DFT results

trigonal CrF6GeIn in P3 (ε_[11-20] = -0.75%, uniaxial) was studied in rVV10 (remark: without LO-TO splitting), where its highest zone-center phonon equals 533 cm-1. orthorhombic Ag3GeZr2 in Pmm2 was studied in r2SCAN meta-GGA (remark: without LO-TO splitting), where its highest zone-center phonon equals 211 cm-1. Within DFT (PBEsol), A-lanthanum oxide (ε_[11-20] = -3%, uniaxial) (remark: without LO-TO splitting) is found to have a highest zone-center phonon of 441 cm-1. In experiments on unstrained La2O3 (P-3m1), the highest zone-centre phonon is 408 cm⁻¹ (single crystal, Raman spectroscopy). Within optPBE-vdW, 1T-niobium diselenide in P-3m1 (ε_[1-100] = +0.75%, uniaxial) (remark: without LO-TO splitting) is found to have a highest zone-center phonon of 293 cm-1. orthorhombic B2CoPd in Amm2 was studied in DFT (PBEsol) (remark: without LO-TO splitting), where its highest zone-center phonon equals 743 cm-1. orthorhombic ordered Zr1.5Ti1.5Te2 in Amm2 (ε_[100] = -1%, uniaxial) was studied in r2SCAN+D3(BJ) (remark: without LO-TO splitting), where its highest zone-center phonon equals 258 cm-1. orthorhombic Al2F7K in Cmmm was studied in r2SCAN meta-GGA (remark: without LO-TO splitting), where its highest zone-center phonon equals 637 cm-1. CdSn3O4 in Amm2 (+2% biaxial strain in the (001) plane) was studied in HSE06+D3(BJ) (remark: without LO-TO splitting), where its highest zone-center phonon equals 511 cm-1. monoclinic AsRuTe in P21/c (strained +3.6% in shear between [100] and [010]) was studied in DFT (PBEsol) (remark: without LO-TO splitting), where its highest zone-center phonon equals 309 cm-1. Within PET-MAD-S 1.6 (machine-learned potential), orthorhombic ordered Zr0.5Ti0.5Si in Amm2 (remark: without LO-TO splitting) is found to have a highest zone-center phonon of 428 cm-1. Within r2SCAN meta-GGA, monoclinic ordered CuGaSe1.5S0.5 in C2 (at a pressure of 1 GPa) (remark: without LO-TO splitting) is found to have a highest zone-center phonon of 334 cm-1. Within DFT (PBEsol), monoclinic Cd2SnTe4Tl2 in C2/m (remark: without LO-TO splitting) is found to have a highest zone-center phonon of 151 cm-1.